First-principles data

When Sr3V2O8 (space group R-3m) is calculated with DD-r2SCANH with spin-orbit coupling, the computed band gap is 6.63 eV. When it is measured, the band gap is 3.75 eV (powder, UV-vis diffuse reflectance). When Cs$_{2}$Sr(N$_{3}$)$_{4}$ (space group Cmcm, No. 63) is calculated with HSE06 hybrid DFT, the computed band gap is 5.21 eV. When SrGaSiH (space group P-3m1) is calculated with HSE06 hybrid DFT, the computed band gap is 0.71 eV. We ran r2SCAN meta-GGA on Th2PON (space group Amm2) and found that its computed band gap is 1.20 eV.